Simulation summary

PbSi₃ [No. 12] by LDA -> volume 23.1 Å³/atom
ordered Rb₀.₅Na₀.₅Mg₀.₂₅Zn₀.₇₅As [No. 42] by r²SCAN -> volume 25.2 Å³/atom
Ca2SrHf2O7 [I4/mmm] by PBEsol -> volume 13.9 Å³/atom
Mg3Cu2Sn [P4/mmm] by PET-OMAD-S (machine-learned potential) -> volume 17.8 Å³/atom
Ti₂Mo₂C₃ [No. 12], +2.25% biaxial strain parallel to (001) by HSE06 -> volume 11.5 Å³/atom
Ca₃Ag₂Ge [No. 123] by rMS-RPBEl -> volume 25.6 Å³/atom
C54 TiGe2 [Fddd], +0.5% biaxial strain in the (001) plane by HSE03 -> volume 15.8 Å³/atom [observed: unstrained TiGe2 (Fddd): volume 15.97 Å³/atom (diffraction)]
β-HgS by MS1 -> volume 26.2 Å³/atom [observed: volume 25.05 Å³/atom (diffraction)]
ordered MgSn₀.₅Ge₀.₅O₃ [No. 12] by PBEsol -> volume 10.1 Å³/atom
ordered PbS₀.₂₅Se₀.₅Te₀.₂₅ [No. 160], at 4 GPa by SevenNet-0 (machine-learned potential) -> volume 28.3 Å³/atom
LuSbO₄ [No. 13] by MACE-MPA-0 (machine-learned potential) -> volume 12.8 Å³/atom
Zr3SnH [Pm-3m] by r2SCAN+SOC -> volume 18.0 Å³/atom